DFT results

K₆Ag₆BrF₂₃ (Cm, no. 8) / r2SCAN / average volume per atom: 17.3 Å³ per atom
W₅O₁₂ (P2₁3, no. 198) / HSE06 / computed smallest valence-to-conduction band separation at the same k-point: 1.50 eV / density ρ: 5.71 g/cm³ / formation energy ΔEcp relative to the most competing phases: 126 meV atom⁻¹
Ba₂CaCoFe₂F₁₄ (C2/c, no. 15) / r2SCAN+U / computed smallest valence-to-conduction band separation at the same k-point: 3.02 eV
TiMn₂ (Cmcm, no. 63) / r2SCAN / net magnetic moment μ: 0.62 μB per atom
NiRh₂Sb₃ (P2₁/m, no. 11), spin-restricted / r2SCAN+rVV10 / average volume per atom: 18.3 Å³ per atom
V2OCl4 (Pnna) / r2SCAN+U+rVV10 / net magnetic moment μ: 0.00 μB per atom
VNiB (F-43m) / r2SCAN / formation energy: -0.19 eV atom⁻¹
Sn2OF2 (P21/c) / r2SCAN+U+rVV10 / formation energy: -1.99 eV atom⁻¹
BiOF (I-4, no. 82) / r2SCAN / computed smallest valence-to-conduction band separation at the same k-point: 3.82 eV [experiment: BiOF (P4/nmm): band gap 3.64 eV (optical gap)]
TiTa₂FeCoGeC₃ (P4mm, no. 99) / r2SCAN / bulk modulus K: 226 GPa
RbK₂Na₆Sb₃ (P-3m1, no. 164) / HSEsol / net magnetic moment μ: 0.00 μB per atom
Sr3SnOSe4 (Cmc21) / r2SCAN / average volume per atom: 27.2 Å³ per atom
LaRuSiO₅ (C2/c, no. 15) / HSE06 / computed smallest valence-to-conduction band separation at the same k-point: 2.10 eV / density ρ: 5.89 g/cm³
FeSbO₄ (I4₁md, no. 109) / r2SCAN+U / largest altermagnetic splitting between spin-up and spin-down bands: 0.59 eV / average AM spin splitting: 0.123 eV / energy of the lowest non-altermagnetic order relative to the lowest altermagnetic order: 14.1 meV per magnetic atom
Sc₂(SeO₃)₃ (P6₃/m, no. 176) / r2SCAN+rVV10 / density ρ: 3.69 g/cm³ / formation energy ΔEcp relative to the most competing phases: -16 meV atom⁻¹ / cohesive energy (E_coh): 4.99 eV atom⁻¹
FeTe₂ (C2/m, no. 12), (001) face / r2SCAN+rVV10 / surface energy: 0.46 J/m2
AuGaSiO5 (C2/m) / r2SCAN+rVV10 / density ρ: 6.95 g/cm³ / formation energy ΔEcp relative to the most competing phases: 56 meV atom⁻¹ / cohesive energy (E_coh): 5.05 eV atom⁻¹
Ti₂In₄Sn (P4/mbm, no. 127) / r2SCAN / average volume per atom: 21.7 Å³ per atom
FeTa₃N₆ (Ia-3, no. 206) / r2SCAN+rVV10 / density ρ: 10.04 g/cm³ / formation energy ΔEcp relative to the most competing phases: 74 meV atom⁻¹ / cohesive energy (E_coh): 6.89 eV atom⁻¹
Ba₄CuN₃ (P2/m, no. 10) / r2SCAN+rVV10 / formation energy: -0.57 eV atom⁻¹
FeScAlCrTe₆ (P2₁/c, no. 14) / r2SCAN+rVV10 / formation energy: -0.58 eV atom⁻¹
Rh₃Sn (Pmmn, no. 59) / r2SCAN / bulk modulus K: 223 GPa
W₂Fe₃Co (R-3m, no. 166) / r2SCAN / bulk modulus K: 147 GPa
ScHg₂Sn (I4/mmm, no. 139), (111) face / r2SCAN+rVV10 (remark: perhaps lowered by a distortion) / surface energy: 0.82 J/m2
MgNi₄Zn₃ (I4/mmm, no. 139) / r2SCAN / net magnetic moment μ: 0.00 μB per atom
La₂Tc₃O₉ (I23, no. 197) / HSE06 / net magnetic moment μ: 0.00 μB per atom
GeV2S5 (R-3m) / r2SCAN+rVV10 / average volume per atom: 18.5 Å³ per atom
RhSiSb (P2₁, no. 4) / r2SCAN+rVV10 / density ρ: 7.23 g/cm³ / formation energy ΔEcp relative to the most competing phases: 118 meV atom⁻¹ / cohesive energy (E_coh): 4.94 eV atom⁻¹ / D(EF): 0.18 per eV per atom
Ti₂VCoZnSi (Cmcm, no. 63) / PET-OMat, harmonic, on a structure that the potential relaxed and DFT didn't / frequency of the softest zone-centre optic mode with a machine-learning interatomic potential (negative when imaginary): 11 cm-1 / MLIP highest zone-center phonon frequency without the non-analytical correction: 389 cm-1 / lowest cell-doubling zone-boundary phonon frequency (MLIP, imaginary modes shown as negative): -60 cm-1 / largest imaginary phonon frequency from a machine-learning potential (given as negative, 0 if none): -60 cm-1 / upper limit of the phonon spectrum predicted by an ML potential: 398 cm-1
Rh₂Sb (Fm-3m, no. 225) / r2SCAN / density ρ: 10.08 g/cm³ / formation energy ΔEcp relative to the most competing phases: 4 meV atom⁻¹ / cohesive energy (E_coh): 4.82 eV atom⁻¹ / D(EF): 0.40 per eV per atom
Sr₂Co₂ScN₃ (Cmcm, no. 63) / r2SCAN / average volume per atom: 16.8 Å³ per atom
Na₂NiCoO₄ (C2/c, no. 15) / HSE06 / computed energy band gap: 2.12 eV